According to r2SCAN meta-GGA, Li2SO4 (Fddd) has a magnetic moment of 0.00 μB/atom.
At the r2SCAN meta-GGA level, CoPt3 (#221) shows a magnetic moment of 0.77 μB/atom. Experiment gives it a saturation moment per atom of 0.61 μB.
According to r2SCAN+rVV10, Ac2TlIn (Pm-3m) has a magnetic moment of 0.00 μB/atom.
According to r2SCAN+rVV10, LuPd2Ge2 (#139) has a magnetic moment of 0.00 μB/atom.
According to r2SCAN meta-GGA, ScGaTeO6 (#149) has a magnetic moment of 0.00 μB/atom.
According to r2SCAN+rVV10, caesium dichloroiodide (#166) has a magnetic moment of 0.00 μB/atom.
According to r2SCAN meta-GGA, ThMn2Ge2 (#139) has a magnetic moment of 0.00 μB/atom.
At the r2SCAN meta-GGA level, LaNi2Al3 (Cmcm) shows a magnetic moment of 0.00 μB/atom.
According to r2SCAN+D4, ThTeF2 (#129) has a magnetic moment of 0.00 μB/atom.
According to r2SCAN meta-GGA, Sc2Ag (Pnma) has a magnetic moment of 0.00 μB/atom.
At the r2SCAN meta-GGA level, Cs2Cu7Se6 (#21) shows a magnetic moment of 0.00 μB/atom.
According to r2SCAN+rVV10, LaPt3B (#221) has a magnetic moment of 0.00 μB/atom.
According to DFT (PBEsol), TbNiHg (#63) (remark: 4f moments left out) has a magnetic moment of 0.00 μB/atom.
At the r2SCAN+rVV10 level, ZnAl2Se4 (I-4) shows a magnetic moment of 0.00 μB/atom.
According to r2SCAN meta-GGA, EuPtSi (P213) (remark: the magnetic order is undecided) has a magnetic moment of 2.32 μB/atom.
At the r2SCAN meta-GGA level, β-strontium carbodiimide shows a magnetic moment of 0.00 μB/atom.
According to DFT (PBE), barium silicide (#191) has a magnetic moment of 0.00 μB/atom.
According to r2SCAN+rVV10, ScI2 (P-3m1) (remark: the magnetic order is undecided) has a magnetic moment of 0.00 μB/atom.
According to r2SCAN meta-GGA, full-Heusler YPd2Sb has a magnetic moment of 0.00 μB/atom.
According to r2SCAN meta-GGA, nickeline (nickel monoarsenide) has a magnetic moment of 0.00 μB/atom.
According to r2SCAN meta-GGA, Mg3PN (#62) has a magnetic moment of 0.00 μB/atom.
According to r2SCAN meta-GGA, MgMnAu5Zn3 (#160) (remark: the magnetic order is undecided) has a magnetic moment of 0.00 μB/atom.
According to DFT (PBEsol), Pa9Sc (#129) has a magnetic moment of 0.00 μB/atom.
According to r2SCAN+rVV10, calcium polonide (#216) has a magnetic moment of 0.00 μB/atom.